| Formula | Symmetry | Case | Method | Remark | Result | expt. |
|---|---|---|---|---|---|---|
| Li4Cl3Br | Pm-3m, No. 221 | -1.2% biaxial strain in the (001) plane | DFT-PBEsol | - | cell volume per atom 16.9 A^3/atom | - |
| Hg2ZnSe3 | P3m1, No. 156 | at 4 GPa | SOGGA | without LO-TO splitting | highest-frequency Γ mode without LO–TO splitting 236 cm⁻¹ | - |
| Sc2BiSe | R-3m | - | PBEsol+SOC | - | near-Fermi-level density of states (DOS, window half-width ≈ 0.2 eV) 0.544 states/eV per atom; mean Fermi speed 4.240 10⁵ m/s | - |
| LuRu3B2 | P6/mmm, No. 191 | - | DFT (LDA) | - | theoretical Eg 0.00 eV | band gap = 0 eV (a metal, no gap) |
| B1 zirconium(III) nitride | - | +3% uniaxial strain along [111] | TPSS | - | near-Fermi-level density of states (DOS, window half-width ≈ 0.2 eV) 0.333 states/eV per atom; mean Fermi speed 9.815 10⁵ m/s | - |
| scandium orthoniobate | C2/m, No. 12 | - | DFT (LDA) | - | CBM effective mass 0.95 m_0 | - |
| L12 FePd3 | - | - | r2SCAN+rVV10 | - | near-Fermi-level density of states (DOS, window half-width ≈ 0.4 eV) 0.697 states/eV per atom; electron spin polarization in an energy window around EF -45.68 %; max. atomic spin moment ms 3.566 Bohr magnetons | ordered moment = 2.86 μB (for Fe, ordered alloy, neutron diffraction) |
| Au2BrI | P-42_1m, No. 113 | at 0.5 GPa | rVV10 | without LO-TO splitting | highest-frequency Γ mode without LO–TO splitting 215 cm⁻¹ | - |
| AuAg3 | I4/mmm, No. 139 | -3% biaxial strain in the (001) plane, other dimensions held | DFT (r2SCAN) | without LO-TO splitting | highest-frequency Γ mode without LO–TO splitting 183 cm⁻¹ | - |
| TaNiCu2 | P4mm, No. 99 | - | hybrid DFT (HSE06) | - | near-Fermi-level density of states (DOS, window half-width ≈ 0.2 eV) 0.432 states/eV per atom; mean Fermi speed 4.979 10⁵ m/s; shear modulus (VRH average) 41.99 GPa; Hill-averaged Young's modulus 116.1 GPa; elastic stiffness coefficient c11 186.5 GPa; elastic stiffness coefficient c12 165.6 GPa | - |
| In3AlP4 | I-42m, No. 121 | - | DFT-PBEsol | - | shear modulus (VRH average) 35.28 GPa; Hill-averaged Young's modulus 90.90 GPa; elastic stiffness coefficient c11 102.5 GPa; elastic stiffness coefficient c12 56.08 GPa; elastic stiffness coefficient c13 56.04 GPa | - |
| ZnPd2In | Fm-3m, No. 225 | - | r2SCAN+SOC | - | near-Fermi-level density of states (DOS, window half-width ≈ 0.2 eV) 0.350 states/eV per atom | - |
| SrNbNO2 | P4mm | - | DFT-PBEsol | - | cell volume per atom 13.6 A^3/atom | - |
| Cs2TiSe3 | Cmcm, No. 63 | - | LAK | - | theoretical lowest direct band-gap energy E_dir 1.407 eV | - |
| FeRh2In | P4/mmm, No. 123 | at 12 GPa | TASK | - | magnetization M 1.14 Bohr magnetons per atom | - |
| CaBeGe | F-43m | - | DFT-PBEsol | without LO-TO splitting | highest-frequency Γ mode without LO–TO splitting 317 cm⁻¹ | - |